DFT results

Compound  Symmetry  Case  measured  Theory  Calculated minimum direct band gap [eV]
ordered GeS<sub>0.25</sub>Se<sub>0.25</sub>Te<sub>0.5</sub>  R3m, rhombohedral  -  -  revTPSS  0.723
Ga<sub>2</sub>AlAs<sub>3</sub>  Pmm2, orthorhombic  -  -  PBEsol  0.835
Tl2HSBr  P21/m  -1% uniaxial strain along [100]  -  LDA  1.656
FrK<sub>3</sub>Br<sub>4</sub>  Cmmm, orthorhombic  on the lattice of FrK3Cl4  -  PBEsol  4.255
boron nitride (BN)  Fmm2, orthorhombic  +2% biaxial strain in the (010) plane, other dimensions held  BN (hexagonal (layered), P63/mmc): smallest direct gap 6.42 eV (film, 300 K, photocurrent excitation spectroscopy)  DD-PBE0  6.386
Rb2LiIrI6  P-3m1  at 2 GPa  -  LDA  1.220
KCaBr3  Cmcm  -2.25% biaxial strain in the (001) plane  -  PBEsol+D3(BJ)  4.338
Al<sub>7</sub>As<sub>2</sub>Sb<sub>5</sub>  R3m, rhombohedral  -  -  DD-RSH-CAM  1.048